Computed values

- ZrGaSe (space group P4/nmm), (100) face, 7.3 Å film: DFT (r2SCAN) average nearest-neighbor distance 2.652 Å, z_max − z_min of the slab's atomic positions 6.139 Å, minimum interatomic distance 2.587 Å
- SrCoTeO5 (space group C2/c): DFT (PBEsol) (remark: without LO-TO splitting) highest phonon wavenumber at q = 0 (without LO–TO splitting) 620 cm⁻¹
- Ni5AgIn9 (space group P31m), neutral missing In atom (next to 1 Ag, 6 In and 5 Ni), 30-atom cell: DFT (r2SCAN) avg. 1NN radial relaxation around the defect (+ outward, − inward) -0.085 Å, maximum atomic displacement in the host lattice 0.423 Å
- SrMnNiGe2 (space group I-4m2): DFT (r2SCAN) atomic volume 18.8 Å³/atom
- Al2PAs (space group C2), neutral As-on-Al antisite (next to 1 As and 3 P), 36-atom cell: DFT (r2SCAN) avg. 1NN radial relaxation around the defect (+ outward, − inward) 0.132 Å, maximum atomic displacement in the host lattice 0.154 Å
- NbPtGe (space group Pnma): MS-B86bl calculated bandgap 0.00 eV; vs lab value: band gap = 0 eV (metallic, no gap)
- CrMnSb2O8 (space group Cmmm), (010) face, 9.9 Å film: DFT (r2SCAN) (remark: not the ground state) net spin moment 0.58 μB per atom
- LaRhIn2 (space group Cmcm): DFT (r2SCAN) a-axis lattice constant 4.581 Å, cell length b 10.15 Å, lattice parameter c 7.987 Å; vs lab value: a = 4.482, b = 10.257, c = 7.951 Å (diffraction, on the paper's own axes)